DFT results

Crystal  Symmetry  Case  experimental value  Functional  Remark  Result
BaSrSe₂O₆  No. 148  -  -  HISS  -  calculated minimum direct energy gap 6.795 eV; m$_h$* (harmonic average over directions) 1.873 m0; G$_{VRH}$ 21.26 GPa; Young's modulus (Voigt–Reuss–Hill average) 55.87 GPa; elastic stiffness c11 105.2 GPa; elastic stiffness c12 46.39 GPa
HP-clinoenstatite magnesium metasilicate  -  -0.75% biaxial strain parallel to (001)  unstrained MgSiO3 (enstatite, Pbca): band gap 8.8 eV (300 K, normal-incidence specular reflectance)  mBJ  -  calculated minimum direct energy gap 6.996 eV
Rb$_4$KH$_5$  R$\bar{3}$m, No. 166  -1% biaxial strain parallel to (0001)  -  DSH  -  calculated minimum direct energy gap 5.865 eV
Bi$_2$GeO$_5$  Cmc2$_1$, No. 36  +2% biaxial strain parallel to (001)  Bi2GeO5 (orthorhombic, Cmc21): optical gap 3.35 eV (powder, nanostructure, from absorption edge near 370 nm, nanosheet microflowers, UV-vis diffuse reflectance)  HISS  -  calculated minimum direct energy gap 4.486 eV
RbInS2  I-4m2  on the lattice of KInS2  -  HSE06  -  calculated minimum direct energy gap 2.959 eV
AlBP$_2$  R3m, No. 160  uniaxially strained by +1% along [0001]  -  HSE06  -  calculated minimum direct energy gap 2.429 eV
RbK₂NaBr₄  P2/m, monoclinic  +1.5% equibiaxial strain in (001)  -  r²SCAN+D3(BJ)-ATM  -  calculated minimum direct energy gap 4.796 eV
NaAgS  P4/nmm, No. 129  -  -  PBEsol+D3(BJ)  -  calculated minimum direct energy gap 0.310 eV
CsTl$_2$InBr$_4$  P2/m, No. 10  -  -  TASK  -  calculated minimum direct energy gap 3.974 eV
Cd$_5$HgZn$_2$S$_8$  P3m1, No. 156  using the Cd$_5$HgZn$_2$Se$_8$ cell parameters  -  DD-PBE0  -  calculated minimum direct energy gap 1.541 eV
NaLi$_3$Be$_2$S$_4$  Cm, No. 8  under 2 GPa  -  LDA  -  calculated minimum direct energy gap 3.982 eV
CdZnO$_2$  P3m1, No. 156  -  -  HSE06  -  calculated minimum direct energy gap 0.952 eV
MgZnSe$_2$  P$\bar{4}$m2, No. 115  under 2 GPa  -  PBEsol  -  calculated minimum direct energy gap 1.875 eV
Mg$_2$OS  Pmmn, No. 59  under 6 GPa  -  ωB97X  -  calculated minimum direct energy gap 9.415 eV
Cd$_4$HgSe$_5$  R3m, No. 160  under 2 GPa  -  r²SCAN+D4  -  calculated minimum direct energy gap 0.535 eV
Ag$_3$AuS$_2$  R32, No. 155  -  -  DD-RSH-CAM  -  calculated minimum direct energy gap 2.606 eV
BeO  P42/mnm  -1% biaxial strain in the (110) plane  unstrained BeO (P63mc): band gap 10.6 eV  HSE06  -  calculated minimum direct energy gap 9.221 eV
Ca$_3$SeC$_3$  P$\bar{6}$m2, No. 187  uniaxially strained by -1.5% along [0001]  -  B3LYP  -  calculated minimum direct energy gap 3.266 eV; elastic strain energy 1.798 meV atom⁻¹; longitudinal stress in uniaxial tension (+) or compression (−) -1.970 GPa
MgAl2O4 spinel  Fd-3m  +0.8% uniaxial strain along [110]  -  r2SCAN  -  calculated minimum direct energy gap 6.168 eV
AlHI  Immm, No. 71  using the InHI cell parameters  -  M05-2X  -  calculated minimum direct energy gap 4.365 eV
PbCd$_2$S$_3$  Imm2, No. 44  uniaxially strained by +3% along [001]  -  HISS  -  calculated minimum direct energy gap 2.819 eV
HfSn$_2$GeO$_8$  C2/m, No. 12  -  -  HSE06  -  calculated minimum direct energy gap 3.810 eV
GaAl$_4$Sb$_5$  I$\bar{4}$m2, No. 119  -  Al0.8Ga0.2Sb (alloy, F-43m): band gap 1.49 eV (300 K, cast ingot, p-type 8.6e17 to 2.8e18 cm-3, optical)  LDA  -  calculated minimum direct energy gap 0.799 eV
AgGaCl$_3$Br  P1, No. 1  uniaxially strained by -2% along [100]  -  r²SCAN+D3(BJ)  -  calculated minimum direct energy gap 3.721 eV
SnGe$_2$Si$_7$  R3m, No. 160  -  -  HISS+SOC  -  calculated minimum direct energy gap 1.042 eV
ReAlSi  I4mm  -  -  SOGGA  -  calculated minimum direct energy gap 0.964 eV
InBP$_2$  Pmc2$_1$, No. 26  -  -  TPSS  doubtful: the gap is so narrow that the bands may be crossed or inverted  calculated minimum direct energy gap 0.366 eV
InAlPAs  Pmm2, No. 25  uniaxially strained by +1.5% along [001]  -  GW (G₀W₀@HSE06)  -  calculated minimum direct energy gap 1.851 eV
YScO$_4$  Cm, No. 8  +1% biaxial strain parallel to (010)  -  PBEsol  -  calculated minimum direct energy gap 3.506 eV
Na2ZnGeTe4  I-4  -  -  SCAN+rVV10  -  calculated minimum direct energy gap 1.506 eV
SrLaS2F  P4/nmm  -  -  HISS+SOC  -  calculated minimum direct energy gap 1.380 eV; m$_h$* (harmonic average over directions) 1.338 m0
In$_5$P$_3$As$_2$  Imm2, No. 44  -  In5P3As2 (alloy, F-43m): band gap 0.93 eV (film, 4 K, photoluminescence)  HSE06  -  calculated minimum direct energy gap 0.964 eV